Q: What does SevenNet-0 (machine-learned potential) give for YGaN2 [R-3m]?
A: The lowest optical phonon frequency at Γ (imaginary shown as negative) is 64.89 cm-1.

Q: What does Stillinger-Weber (force field) give for the cadmium mercury telluride Cd₅Hg₂Te₇ [R3m]?
A: The polycrystalline shear modulus in the Voigt-Reuss-Hill approximation is 18.24 GPa, the polycrystalline Young's modulus (Hill) is 47.89 GPa, the C11 is 69.09 GPa, the C12 is 30.52 GPa, the C13 is 28.07 GPa and the C33 is 71.43 GPa.

Q: What does DD-RSH-CAM give for bromoform (CHBr₃) [P6₃] (P = 4.5 GPa)?
A: The calculated minimum direct energy gap is 5.918 eV.

Q: What does SCAN+rVV10 give for Nb4Al [Fmmm]?
A: The DOS within ~0.2 eV of E_F is 0.917 states/eV per atom.

Task: estimate the WC result for the cadmium hafnium nitride CdHfN₂ [I4₁/amd].
Answer: C33 215.2 GPa, C44 101.5 GPa, Poisson's ratio (Hill) 0.291, aggregate compressional wave velocity V_P 5.473 km s⁻¹, shear sound speed (polycrystalline) 2.973 km s⁻¹ and Debye temperature Θ_D from the average sound velocity 424.9 K

Task: estimate the MACE-MPA-0 (machine-learned potential) result for FeCo₃Ni intermetallic [Pmm2] (remark: not the ground state).
Answer: ΔE_f 0.0 eV per atom

Task: estimate the PET-OMAD-S+D3(BJ) (machine-learned potential) result for the indium gallium nitride InGa₆N₇ [R3m] (-1.5% strain along [11̄00], no Poisson relaxation).
Answer: E_strained − E_unstrained 2.593 meV/atom and uniaxial tensile stress (negative in compression) -4.798 GPa

Task: estimate the PET-MAD-S 1.6+D3(BJ) (machine-learned potential) result for PSF₃ [Pmn2₁] (P = 8 GPa).
Answer: volume per atom 13 Å3/atom

Q: What does PET-OMat-S (machine-learned potential) give for Hf₃Zr₃PtPd intermetallic [R3]?
A: The polycrystalline shear modulus in the Voigt-Reuss-Hill approximation is 30.27 GPa, the polycrystalline Young's modulus (Hill) is 83.82 GPa, the C11 is 159.4 GPa, the C12 is 92.98 GPa, the C13 is 109.8 GPa and the C33 is 144.9 GPa.

Q: What does PBEsol give for BaMgAg₂Al intermetallic [F222] (chemically ordered, I4̄m2)?
A: The volume per atom is 24 Å3/atom.

Q: What does PBEsol give for the zirconium arsenide Zr₃As [I4̄]?
A: The DOS within ~0.4 eV of E_F is 0.854 states/eV per atom.

Task: estimate the rev-vdW-DF2 result for the tin rhenium selenide SnReSe₄ [P2/m].
Answer: magnetic moment per atom 0.1 Bohr magnetons per atom

Task: estimate the AM05 result for A15 Mo₃Pt [Pm3̄n] (P = 5 GPa).
Answer: volume per atom 15 Å3/atom
As measured, Mo3Pt (Pm-3n) at ambient pressure has a volume of 15.50 Å³/atom (diffraction).

Q: What does PBEsol give for Ti₃Cu₅Al₂ intermetallic [P4/mmm]?
A: The ΔE_f is -0.2 eV per atom.

Q: What does LDA give for Pd4NiCuGa2 [P4/mmm]?
A: The DOS within ~0.2 eV of E_F is 0.443 states/eV per atom.

Task: estimate the PBEsol result for the magnesium rhodium cobalt carbide MgRhCo₂C [P4/mmm] (+2.25% biaxial strain parallel to (001)).
Answer: magnetic moment per atom 0.2 Bohr magnetons per atom